| Compound | Symmetry | System | Functional | Remark | Result | measured |
|---|---|---|---|---|---|---|
| ZnN2O6 | Pa-3 | -4.5% biaxial (110) strain at constant perpendicular cell length | DFT-PBEsol | - | mean electron mass 6.26 electron masses | - |
| InVCSn | P3m1 | at 1.5 GPa | DFT-PBE | - | net moment 0.1 μB per atom | - |
| Mg2HfSiO6 | R3 | - | DFT (LDA) | - | mean electron mass 0.56 electron masses | - |
| Y3TaO7 | Cmcm | - | DFT-PBE | doubtful: it includes the strain energy of another functional's geometry | energy relative to the C2221 structure 4.95 meV/atom | - |
| Cd2SSe | Cm | Cm order with 44% unlike pairs | PET-OMAD-S (machine-learned potential) | - | volume 26 Å³ per atom | - |
| CdZn2S3 | P3m1 | -2.4% equibiaxial strain in (0001) | GW (G0W0@PBEsol) | - | calculated band gap 2.1 eV | - |
| beta-Si3N4 | - | ε_[0001] = +1%, uniaxial | DFT-PBE | - | mean transverse strain -0.179 % | - |
| TiPd5 | F-43m | - | DFT-PBE | - | density 9.944 g/cm³; mean distance to the nearest neighbour 2.724 Å; lattice constant a 7.290 Å; mean distance from the Ti site to its 16 nearest neighbours 3.056 Å | - |
| Zn5S3Se2 | I-4m2 | - | PET-OMat-S (machine-learned potential) | - | shear modulus (Hill average) 30.65 GPa; Young's modulus (Hill average) 79.18 GPa; elastic constant C11 112.4 GPa; elastic constant C12 27.24 GPa; elastic constant C13 50.41 GPa; elastic constant C33 88.73 GPa | - |
| MnPS3 | C2/m | +3% biaxial (001) strain at constant perpendicular cell length | DFT (LDA) | - | largest spin moment on one atom 4.223 μB | unstrained MnPS3 (C2/m): ordered moment 4.43 μB (for Mn, by neutron diffraction) |
| Sb2Se2Te | - | atomically thin sheet | DFT-PBE | - | calculated band gap 0.7 eV | - |
| InSc2BN4 | Cm | +1.5% equibiaxial strain in (010) | GW (G0W0@PBE) | - | calculated band gap 1.3 eV | - |
| CoAg | R-3m | - | WC | doubtful: it includes the strain energy of another functional's geometry | energy relative to the Cmmm structure -54.32 meV/atom | - |
| Hg2Zn2S3Se | P3m1 | - | DFT (LDA) | - | volume 22 Å³ per atom | - |
| TaPt3S6Se2 | P2/m | +2% equibiaxial strain in (100) | PBE+D3(BJ) | - | energy relative to the unstrained cell 6.660 meV/atom; mean in-plane stress, positive in tension 2.973 GPa | - |
| α-BiB3O6 | C2 | ε_[001] = -1.6%, uniaxial | DFT-PBEsol | - | static permittivity 9 | unstrained BiB3O6 (α, C2): static permittivity 12 (single crystal, 298 K, eps11 component, constant stress, impedance method) |
| BaSrZr2O6 | P4/mmm | lattice parameters set to BaSrTi2O6 values | DFT-PBEsol | doubtful | hole mass (harmonic mean over directions) 0.580 m_e | - |
| SnBr2 | Pnma | -3.6% biaxial strain in the (001) plane, other dimensions held | rev-vdW-DF2 | - | hole mass (harmonic mean over directions) 1.395 m_e; energy relative to the unstrained cell 11.78 meV/atom; mean in-plane stress, positive in tension -1.759 GPa | - |
| FeNiB | Ima2 | - | PET-OMat-S (machine-learned potential) | without LO-TO splitting | top optical phonon 502 cm⁻¹ | - |
| wurtzite InN | - | - | DFT-PBE | - | lowest optical phonon at the zone centre (negative if imaginary) 83.84 cm⁻¹ | - |
| Ta2O5 | Pbam | - | WC | - | energy relative to the Pmmn structure 99.30 meV/atom | - |
| ScTi3N4 | Pm-3m | +2% equibiaxial strain in (001) | DFT-PBEsol | - | density of states within about 0.2 eV of the Fermi level 0.400 states/eV per atom | - |
| AgBiNCl | R3m | - | rev-vdW-DF2 | - | lattice constant a 3.633 Å; lattice constant c 20.51 Å; density 7.785 g/cm³; mean distance to the nearest neighbour 2.517 Å | - |
| SiO2 | P6222 | - | DFT (r2SCAN) | - | mean electron mass 0.52 electron masses | SiO2 (amorphous): electron mass 0.5 m_e (film, tunnelling effective mass, thermally grown thin oxide, Fowler-Nordheim tunnelling) |